Simulation summary

Q: What does r2SCAN+U give for Cs₄F₁₀Ni₃ (Cmce)?
A: The highest magnetic moment on any atom is 1.73 Bohr magnetons, the μ_0M_s is 0.00 T and the energy advantage of parallel spin alignment over the best alternative arrangement is -14 meV per magnetic atom.

Task: estimate the r2SCAN+rVV10 result for TlReCl6 (C2/c).
Answer: formation energy from the elements -1.01 eV atom⁻¹

Task: estimate the r2SCAN+rVV10 result for AuClTe₂ (Cmcm).
Answer: mass per unit volume 7.59 g/cm³, atomisation energy per atom 2.88 eV atom⁻¹ and N(E_F) 0.06 per eV per atom

Q: What does r2SCAN+U give for CoGaNa₂O₄ (R-3m)?
A: The calculated direct band gap is 3.04 eV.

Task: estimate the PBE result for F₆GaTl₃ (R-3).
Answer: mass per unit volume 6.89 g/cm³, E_compound − E_competing phases 1 meV/atom and atomisation energy per atom 3.72 eV atom⁻¹

Task: estimate the r²SCAN result for OsP₄Si₂ (Pmn2₁).
Answer: formation energy from the elements -0.29 eV atom⁻¹

Task: estimate the r²SCAN result for O₆Pb₂RuY (C2/m).
Answer: atomic volume 13.9 Å³/atom

Task: estimate the r²SCAN result for CaIn₃Ni (Pmma).
Answer: mass per unit volume 6.70 g/cm³, E_compound − E_competing phases 40 meV/atom, atomisation energy per atom 3.19 eV atom⁻¹ and N(E_F) 0.40 per eV per atom

Task: estimate the HSEsol result for AsNaSn (P6₃mc).
Answer: calculated band gap E_g 0.71 eV
Measurements on it find a band gap of 0.65 eV (powder, diffuse reflectance).

Q: What does r²SCAN give for AsCo₆Ge₂Mn₃ (P-3m1)?
A: The magnetization M is 1.33 Bohr magnetons per atom.

Task: estimate the r2SCAN+U+rVV10 result for Cl₃KTi (Pnma).
Answer: maximum altermagnetic spin splitting 0.00 eV, average altermagnetic spin splitting 0.001 eV and E(lowest non-altermagnetic order) − E(lowest altermagnetic order) 3.3 meV per magnetic atom

Task: estimate the r²SCAN result for GaPtZn (F-43m).
Answer: atomic volume 17.2 Å³/atom